At the revTPSS level, YCo2P2 [I4/mmm] (-1.6% biaxial strain in the (100) plane) shows a density of states within about 0.2 eV of the Fermi level of 0.381 states/eV per atom, a spin polarisation near the Fermi level of 0.34 % and a largest spin moment on one atom of 0.683 μB.
At the GGA-PBEsol level, Lu2Ir3Ga [R-3m] shows a volume of 17 Å³/atom.
According to MACE-MPA-0 (machine-learned potential), In2Ga2AsP2Sb [P2] (+2% equibiaxial strain in (100)) has a volume of 27 Å³/atom.
According to r²SCAN, Au2SnGeBr6 [R-3] (remark: doubtful: the cell's symmetry or starting geometry may have kept it from a lower structure) has a hole mass (harmonic mean over directions) of 0.267 m_e.
According to PET-OMAD-S (machine-learned potential), La6Ge2SeS3 [C2] has a volume of 27 Å³/atom.
At the optPBE-vdW level, Mg6TlGaN [F-43m] shows a volume of 19 Å³/atom.
According to rVV10, Ni5SbTe2 [I4/mmm] (remark: without LO-TO splitting) has a highest zone-center phonon frequency of 243 cm-1.
According to HSE, La2GaFeO6 [R-3] (remark: not the ground state) has a largest spin moment on one atom of 4.151 μB.
At the r2SCAN+D3(BJ) level, MgCuAgHfTe4 [I-4] shows a mean electronic relative permittivity of 8.020 and a long-wavelength refractive index (mean over directions) of 2.832.
According to PET-OMAD-S (machine-learned potential), lithium orthoniobate (Li3NbO4) [I4/mmm] (at 3 GPa) has a volume of 9 Å³/atom. As measured, Li3NbO4 (C2/m) at ambient pressure has a volume of 9.48 Å³/atom (300 K, diffraction).
According to HISS+SOC, LaYC4 [Cmmm] has a volume of 15 Å³/atom.
At the r²SCAN level, BeCuP [R-3m] shows a lattice constant a of 3.759 Å, a lattice constant c of 18.40 Å, a density of 4.580 g/cm³ and a mean distance to the nearest neighbour of 2.261 Å.